A W_{Ta} center in hexagonal tantalum diboride (substitution level 1/8) was studied in r2SCAN, where its lattice parameter a equals 3.086 angstrom, its unit cell dimension c equals 3.306 angstrom, its mean dopant-site bond length (CN = 12) equals 2.426 angstrom and its relative change in mean atomic volume equals -0.568 %.

Within PET-MAD-S 1.6 (machine-learned potential), Sn4Ge8SeS3Te8 (P3m1) is found to have a volume of 27.6 Å3/atom.

Within r2SCAN, Nb2AsP (Imm2) is found to have a volume of 16.8 Å3/atom.

A Cd_{Li}^0 center (site 2 of 4) in Li4PdCdIn2 (R3m) (32-atom supercell) was studied in AM05, where its density of electronic states g(E) within roughly 0.4 eV on either side of the Fermi level equals 0.319 states/eV per atom.

Within PBEsol, Ta4Nb4C5P3 (Cm) is found to have a density of electronic states g(E) within roughly 0.4 eV on either side of the Fermi level of 0.647 states/eV per atom and a formation energy referenced to the Pmm2 phases of TaNbP2 and TaNbC2 of 203.2 meV/atom.

tin(II) sulfate (Pnma) was studied in rev-vdW-DF2, where its formation enthalpy equals -1.53 eV per atom. Experiment gives it a formation enthalpy of -887 kJ/mol.

A N_{i}^0 center in Ge5SiN8 (I-4) (28-atom supercell) was studied in PBE, where its total spin moment per cell equals 1 μ_B and its maximum site-projected spin moment equals 0.181 μ_B.

Within r2SCAN, the (0 1 0) facet of disilicon dinitride oxide (Cmc21) (8.3 Å thick film) is found to have a VBM depth below vacuum of 6.76 eV.

Within MS2, B2 AlCo (Pm-3m) is found to have a density of electronic states g(E) within roughly 0.4 eV on either side of the Fermi level of 0.328 states/eV per atom.

Within PBE, Mg6ZnCd3O10 (Pm) is found to have a formation enthalpy of -1.99 eV per atom.

Within LDA, a N_{O} center (site 3 of 4) in Mg5ZnO6 (P2/m) (with 8.33% nitrogen) is found to have a total spin moment per cell of 1 μ_B and a maximum site-projected spin moment of 0.489 μ_B.

The (11-20) surface of CuPt-ordered In2AsSb (R3m) (6.7 Å film) was studied in WC, where its calculated Eg (direct) equals 0.578 eV. Experiment gives InAs0.50Sb0.50 (alloy, zinc blende, F-43m) a band gap of 0.11 eV (film, 5 K, magneto-infrared transmission).